1. SiSe2 (space group #122): DFT (r2SCAN) volume 26 Å³ per atom [lab value: SiSe2 (Ibam): volume 28.28 Å³/atom (diffraction)]
2. Si4C3Ge (space group P-43m), at 8 GPa: DFT (PBEsol) volume 12 Å³ per atom